Calculated properties

Q: What does r²SCAN give for IrPt6Ag in P4/mmm, #123?
A: The V/N is 15.3 Å³/atom.

Task: estimate the r2SCAN+D3(BJ)-ATM result for MgZrRh in P4/nmm.
Answer: V/N 17.9 Å³/atom

Q: What does GGA-PBEsol give for Ti3Co3Pt2Al2 in C2/m, #12?
A: The V/N is 13.4 Å³/atom.

Task: estimate the GGA-PBEsol result for ordered CuIn0.5Ga2.5P2S2 in I-42m, #121.
Answer: V/N 19.7 Å³/atom

Q: What does GGA-PBEsol give for In2AlTe4 in I-42m?
A: The V/N is 33.9 Å³/atom.

Q: What does MACE-MPA-0 (machine-learned potential) give for La5PbSiO12 in C2, #5?
A: The V/N is 15.7 Å³/atom.

In experiments on BeSiN2 (Pna21), the volume is 8.36 Å³/atom (diffraction).
Q: What does SG4 give for chalcopyrite beryllium silicon nitride in I-42d, #122?
A: The V/N is 8.3 Å³/atom.

Q: What does rev-vdW-DF2 give for La2PdIn2 in C2/m, #12?
A: The V/N is 29.0 Å³/atom.

Q: What does GGA-PBEsol give for La8Bi2SbAs3Te2 in P-1, #2?
A: The V/N is 31.8 Å³/atom.

Task: estimate the PET-MAD-S 1.6 (machine-learned potential) result for ScHf4Rh5 in P4/mmm, #123.
Answer: V/N 17.3 Å³/atom

Q: What does GGA-PBEsol give for RbTcF6 in R-3m, #166?
A: The V/N is 16.3 Å³/atom.

Task: estimate the SevenNet-0 (machine-learned potential) result for Fe5Al4Si in P4/mmm.
Answer: V/N 11.6 Å³/atom

Q: What does PET-MAD-S 1.6+D3(BJ) (machine-learned potential) give for TiSi2C3 in P3m1?
A: The V/N is 11.1 Å³/atom.

Q: What does SevenNet-l3i5 (machine-learned potential) give for NbPd2 in I4/mmm?
A: The V/N is 16.3 Å³/atom.

Task: estimate the GGA-PBEsol result for Sc3CuZnCd2Si2 in Amm2, #38.
Answer: V/N 17.4 Å³/atom

Q: What does HSE03 give for Sc3AsSe2 in C2/m, #12?
A: The V/N is 20.3 Å³/atom.

Task: estimate the r²SCAN result for BeAg2SnTe3S in P1, #1.
Answer: V/N 27.8 Å³/atom

As measured, Cs2MgCl4 (Pnma) has a volume of 34.72 Å³/atom (diffraction).
Task: estimate the HSE result for Cs2MgCl4 in I4/mmm.
Answer: V/N 31.9 Å³/atom

Q: What does GGA-PBEsol give for La3Pd2CuAl3 in P-62m, #189?
A: The V/N is 21.0 Å³/atom.

Task: estimate the SevenNet-l3i5 (machine-learned potential) result for La3NPSb in P21/m.
Answer: V/N 30.8 Å³/atom

Task: estimate the MACE-MPA-0 (machine-learned potential) result for Ta6Zn7 in R-3m, #166.
Answer: V/N 15.6 Å³/atom

Task: estimate the r²SCAN result for Ga3BN4 in P-43m, #215.
Answer: V/N 9.8 Å³/atom

Q: What does GGA-PBEsol give for BaPb4Se5 in Immm, #71?
A: The V/N is 29.7 Å³/atom.

Task: estimate the PET-MAD-S 1.6 (machine-learned potential) result for WS3 in P6/mmm.
Answer: V/N 27.1 Å³/atom

Experimentally, Co (P63/mmc) has a volume of 11.08 Å³/atom (diffraction).
Task: estimate the EAM (force field) result for α-cobalt in P63/mmc, #194.
Answer: V/N 11.1 Å³/atom

Task: estimate the r²SCAN result for Mg5ZnS5Se in R3, #146.
Answer: V/N 22.6 Å³/atom

Q: What does r²SCAN give for AmAs in Fm-3m, #225?
A: The V/N is 26.5 Å³/atom.

Task: estimate the r²SCAN result for Lu3NiGa2In3 in P-62m, #189.
Answer: V/N 20.5 Å³/atom

Q: What does GGA-PBEsol give for Y4Pt4GaSn5 in P1?
A: The V/N is 21.3 Å³/atom.

Q: What does MACE-MPA-0 (machine-learned potential) give for Ba2HfOS3 in Immm, #71?
A: The V/N is 24.4 Å³/atom.

Task: estimate the HSE result for Ti3Ir2NiGa2Si in Amm2, #38.
Answer: V/N 14.2 Å³/atom

Task: estimate the HSE result for Fr3CsH4O4 in P1, #1.
Answer: V/N 20.6 Å³/atom